Simulation summary

DFT-r2SCAN run on ScAl3C3 (#194), biaxial ε_∥ = +1.5%, (0001) plane finished: lattice constant a = 3.396 Å, length of lattice vector c = 16.62 Å, D_calc = 3.239 g/cm³, mean nearest-neighbour distance = 2.076 Å, minimum distance from C to its nearest neighbors = 1.961 Å, longest center-to-vertex distance in the C coordination polyhedron = 2.082 Å; vs experimental value: unstrained ScAl3C3 (P63/mmc): a = 3.355, c = 16.776 Å (diffraction)
DFT-PBE run on Mo11Fe2Ni13 (#166) finished: lattice constant a = 4.729 Å, length of lattice vector c = 51.60 Å
DFT-PBE run on ZnSiSb2 (#156) finished: lattice constant a = 4.318 Å, length of lattice vector c = 7.093 Å, D_calc = 4.886 g/cm³, mean nearest-neighbour distance = 2.617 Å, minimum distance from Si to its nearest neighbors = 2.582 Å, longest center-to-vertex distance in the Si coordination polyhedron = 2.720 Å
PBE+U run on Li2Mn3SeO8 (#166) finished: lattice constant a = 6.023 Å, length of lattice vector c = 15.03 Å
DFT (LDA) run on HgZnS2 (#156) finished: lattice constant a = 3.906 Å, length of lattice vector c = 32.67 Å, D_calc = 6.349 g/cm³, mean nearest-neighbour distance = 2.370 Å
DFT-PBE run on SnGeO2S2 (#65), at 4 GPa finished: lattice constant a = 6.562 Å, lattice parameter b = 8.275 Å, length of lattice vector c = 3.391 Å, D_calc = 5.185 g/cm³, mean nearest-neighbour distance = 2.122 Å, minimum distance from Ge to its nearest neighbors = 1.992 Å
DFT-PBEsol run on Cu2S (#141), biaxial ε_∥ = +0.75%, (001) plane finished: lattice constant a = 6.906 Å, length of lattice vector c = 3.752 Å, D_calc = 5.908 g/cm³, mean nearest-neighbour distance = 2.227 Å, minimum distance from S to its nearest neighbors = 2.227 Å, longest center-to-vertex distance in the S coordination polyhedron = 2.227 Å; vs experimental value: unstrained Cu2S (orthorhombic): density = 5.6 g/cm³ (298 K)
DFT-PBEsol run on Sn2Ge3Si3 (#8) finished: lattice constant a = 26.83 Å, lattice parameter b = 4.103 Å, length of lattice vector c = 7.108 Å, D_calc = 4.600 g/cm³, mean nearest-neighbour distance = 2.440 Å, lattice angle β of the conventional cell = 95.49 degrees
DFT-PBE run on CsBaSb4 (#6) finished: lattice constant a = 5.484 Å, lattice parameter b = 4.316 Å, length of lattice vector c = 10.60 Å, D_calc = 5.096 g/cm³, mean nearest-neighbour distance = 3.172 Å, lattice angle β of the conventional cell = 100.3 degrees
DFT-PBE run on ScTlS2 (#194) finished: lattice constant a = 3.805 Å, length of lattice vector c = 15.01 Å, D_calc = 5.531 g/cm³, mean nearest-neighbour distance = 2.762 Å, minimum distance from Tl to its nearest neighbors = 3.207 Å, longest center-to-vertex distance in the Tl coordination polyhedron = 3.207 Å; vs experimental value: a = 3.761, c = 14.942 Å (powder)
DFT-PBEsol run on Hf2ZrNbO8 (Pmm2) finished: lattice constant a = 3.556 Å, lattice parameter b = 3.556 Å, length of lattice vector c = 10.19 Å, D_calc = 8.622 g/cm³, mean nearest-neighbour distance = 2.057 Å, minimum distance from O to its nearest neighbors = 2.038 Å
DFT-PBEsol run on Be12V (#139) finished: lattice constant a = 7.219 Å, length of lattice vector c = 4.147 Å, D_calc = 2.445 g/cm³, mean nearest-neighbour distance = 2.149 Å, minimum distance from V to its nearest neighbors = 2.518 Å, longest center-to-vertex distance in the V coordination polyhedron = 2.755 Å; vs experimental value: a = 7.251, c = 4.186 Å (X-ray diffraction), density = 2.367 g/cm³ (X-ray density)
r²SCAN+D3(BJ) run on WMoSe2Te2 (#187), biaxial ε_∥ = -0.5%, (0001) plane finished: lattice constant a = 3.399 Å, length of lattice vector c = 13.59 Å, D_calc = 8.465 g/cm³, mean nearest-neighbour distance = 2.625 Å, minimum distance from W to its nearest neighbors = 2.701 Å, longest center-to-vertex distance in the W coordination polyhedron = 2.701 Å
PBE+U run on Rb2CrSi3O9 (#1) finished: lattice constant a = 7.786 Å, lattice parameter b = 7.799 Å, length of lattice vector c = 7.810 Å
DFT-PBEsol run on cubic Y2O3, at 12 GPa finished: lattice constant a = 10.30 Å, D_calc = 5.489 g/cm³, mean nearest-neighbour distance = 2.182 Å, minimum distance from Y to its nearest neighbors = 2.178 Å, longest center-to-vertex distance in the Y coordination polyhedron = 2.283 Å, (V − V_0)/V_0 = -6.697 %; vs experimental value: Y2O3 (cubic, Ia-3) at ambient pressure: a = 10.607 Å, density = 5.03 g/cm³ (theoretical density)
DFT-PBEsol run on In3Cu5O4 (#6) finished: lattice constant a = 5.187 Å, lattice parameter b = 6.622 Å, length of lattice vector c = 5.689 Å, D_calc = 6.599 g/cm³, mean nearest-neighbour distance = 1.947 Å, lattice angle β of the conventional cell = 110.8 degrees
DFT-PBEsol run on MoAg6 (#225), -0.5% [111] uniaxial strain finished: lattice constant a = 8.046 Å, D_calc = 9.475 g/cm³, mean nearest-neighbour distance = 2.838 Å, minimum distance from Ag to its nearest neighbors = 2.838 Å, longest center-to-vertex distance in the Ag coordination polyhedron = 2.851 Å, average transverse strain = 0.186 %
DFT-r2SCAN run on HfTi7Si8 (#6), -1.6% [100] uniaxial strain finished: lattice constant a = 4.947 Å, lattice parameter b = 3.658 Å, length of lattice vector c = 13.18 Å, D_calc = 5.139 g/cm³, mean nearest-neighbour distance = 2.475 Å, minimum distance from Si to its nearest neighbors = 2.382 Å
DFT-PBEsol run on Al2TaNbO8 (Cm), -3% uniaxial strain along [010] finished: lattice constant a = 12.32 Å, lattice parameter b = 3.664 Å, length of lattice vector c = 6.504 Å, D_calc = 5.426 g/cm³, mean nearest-neighbour distance = 1.853 Å, minimum distance from Ta to its nearest neighbors = 1.815 Å
DFT-PBE run on MgZn2S2Se (#156) finished: lattice constant a = 3.969 Å, length of lattice vector c = 19.59 Å, D_calc = 3.705 g/cm³, mean nearest-neighbour distance = 2.405 Å
DFT-PBE run on YPdInO4 (#107) finished: lattice constant a = 3.933 Å, length of lattice vector c = 11.66 Å, D_calc = 6.889 g/cm³, mean nearest-neighbour distance = 2.139 Å
DFT-PBEsol run on Ge4Si (C2/m) finished: lattice constant a = 13.21 Å, lattice parameter b = 3.985 Å, length of lattice vector c = 9.753 Å, D_calc = 4.738 g/cm³, mean nearest-neighbour distance = 2.418 Å, lattice angle β of the conventional cell = 119.5 degrees
DFT-PBE run on Sc3In2Al3N8 (#8), biaxial ε_∥ = +2.25%, (010) plane finished: lattice constant a = 10.03 Å, lattice parameter b = 4.395 Å, length of lattice vector c = 9.072 Å, D_calc = 5.191 g/cm³, mean nearest-neighbour distance = 2.109 Å, minimum distance from In to its nearest neighbors = 2.211 Å
DFT-PBE run on Au4PbGeP4 (#38) finished: lattice constant a = 11.22 Å, lattice parameter b = 3.254 Å, length of lattice vector c = 11.46 Å, D_calc = 9.457 g/cm³, mean nearest-neighbour distance = 2.378 Å, minimum distance from P to its nearest neighbors = 2.203 Å
PBE+U run on SrNiMn2O6 (#12) finished: lattice constant a = 20.46 Å, lattice parameter b = 3.888 Å, length of lattice vector c = 5.679 Å, lattice angle β of the conventional cell = 96.70 degrees
DFT-r2SCAN run on PbSnCSe (#160), at 2 GPa finished: lattice constant a = 3.823 Å, length of lattice vector c = 24.71 Å, D_calc = 6.641 g/cm³, mean nearest-neighbour distance = 2.292 Å
DFT-PBEsol run on Co4FePt3 (#139), biaxial ε_∥ = +3%, (001) plane finished: lattice constant a = 5.407 Å, length of lattice vector c = 6.975 Å, D_calc = 14.28 g/cm³, mean nearest-neighbour distance = 2.587 Å, minimum distance from Fe to its nearest neighbors = 2.587 Å, longest center-to-vertex distance in the Fe coordination polyhedron = 2.703 Å
DFT-PBEsol run on Ni4AuCuSn2 (#38) finished: lattice constant a = 4.305 Å, lattice parameter b = 5.628 Å, length of lattice vector c = 8.986 Å, D_calc = 11.18 g/cm³, mean nearest-neighbour distance = 2.565 Å
rev-vdW-DF2 run on WMo3Te8 (#44), -2.25% [100] uniaxial strain finished: lattice constant a = 3.456 Å, lattice parameter b = 28.27 Å, length of lattice vector c = 6.148 Å, D_calc = 8.255 g/cm³, mean nearest-neighbour distance = 2.721 Å, minimum distance from Mo to its nearest neighbors = 2.720 Å
DFT-r2SCAN run on Al6PAs5 (#6), biaxial ε_∥ = -3%, (001) plane finished: lattice constant a = 6.702 Å, lattice parameter b = 3.871 Å, length of lattice vector c = 9.920 Å, D_calc = 3.662 g/cm³, mean nearest-neighbour distance = 2.389 Å, minimum distance from Al to its nearest neighbors = 2.350 Å
PBE+D3(BJ) run on MgSn3Zn2O6 (#6) finished: lattice constant a = 4.973 Å, lattice parameter b = 3.334 Å, length of lattice vector c = 11.34 Å, D_calc = 5.367 g/cm³, mean nearest-neighbour distance = 2.033 Å, lattice angle β of the conventional cell = 92.64 degrees
DFT-PBE run on PrFe9As4 (I4/mcm) finished: lattice constant a = 8.090 Å, length of lattice vector c = 11.96 Å